First-principles data

| compound | symmetry | functional | remark | result | experiment |
|---|---|---|---|---|---|
| orthorhombic Na8P2Se | #71 | a fit to the RPA's screening (on r2SCAN's bands) | - | screening parameter μ 1.04 Å⁻¹ | - |
| hexagonal PbLuAgF6 | #174 | HSE06 hybrid DFT | - | net magnetic moment μ 0.00 μ_B/atom | - |
| tetragonal ErScCuZn | #129 | r2SCAN meta-GGA | 4f moments left out | net magnetic moment μ 0.00 μ_B/atom | - |
| tetragonal NaRu2As2 | #139 | r2SCAN meta-GGA | - | enthalpy of formation -0.42 eV/atom | - |
| LuAsO4 | I41/a | r2SCAN+rVV10 | - | mean atomic volume 11.1 Å^3/atom | LuAsO4 (I41/amd): volume 12.53 Å³/atom (diffraction) |
| Gd6AuBi2 | P-62m | r2SCAN meta-GGA | - | mean atomic volume 29.7 Å^3/atom | - |
| orthorhombic Cs2Cd3S4 | #72 | r2SCAN meta-GGA | - | enthalpy of formation -1.06 eV/atom | - |
| Hg4F9 | R-3m | r2SCAN meta-GGA | - | net magnetic moment μ 0.00 μ_B/atom | - |